GaFe7N2 in Fm-3m, neutral missing Fe atom (12-fold site), 40-atom cell / r2SCAN+rVV10 / electronic DOS in a window of about ±0.4 eV centered on the Fermi energy 0.666 states/eV per atom / spin polarization near E_F -66.71 % / highest spin moment of any atom 3.132 μ_B
ordered Ga0.75Al0.25As0.125Sb0.875 in P3m1, neutral As-on-Al antisite (site 1 of 2), 48-atom cell / HSE12s / calculated HOMO-LUMO gap 0.000 eV
CsC in P31m, neutral C interstitial, 36-atom cell, C-rich / r2SCAN / E_form 0.70 eV
MgMoN2 in P63/mmc, W substituting for Mo, 1 in 8 / PET-OMat-S (machine-learned potential) / energy of substitution -0.05 eV
CoAlIr4Pt6 in Amm2 / LDA (remark: not the ground state) / net magnetic moment μ 0.19 μ_B/atom
SnTe in Fmmm / rVV10 (remark: doubtful: it relaxed to a cell whose proportions differ from the given one's by over 8%) / average volume per atom 34.7 Å³ per atom; vs lab value: SnTe (Fm-3m): volume 31.45 Å³/atom (diffraction)
ZrTiGe2O8 in Cmm2 / HISS / calculated direct band gap 4.471 eV
In7P2Sb5 in Cm, neutral Sb vacancy (site 1 of 5), 42-atom cell, from the pure elements / r2SCAN+D3(BJ) / E_form 2.29 eV
Pd6Ge2Sb in P31m, Ga atom occupying a Sb lattice site, 1 in 6 / r2SCAN+rVV10 (remark: doubtful) / energy of substitution -1.00 eV
Sc4O in C2/c, Lu substituting for Sc (14-fold site), 1 in 24 / BEEF-vdW / electronic DOS in a window of about ±0.4 eV centered on the Fermi energy 1.409 states/eV per atom
GaTiHfC in P-3m1, B atom occupying a C lattice site (next to 6 Ti), 1 in 8 / r2SCAN+D3(BJ)-ATM / electronic DOS in a window of about ±0.4 eV centered on the Fermi energy 0.357 states/eV per atom
Pd13Mo3 in Amm2, neutral missing Mo atom (next to 1 Mo and 11 Pd), 32-atom cell / PBEsol / electronic DOS in a window of about ±0.4 eV centered on the Fermi energy 0.993 states/eV per atom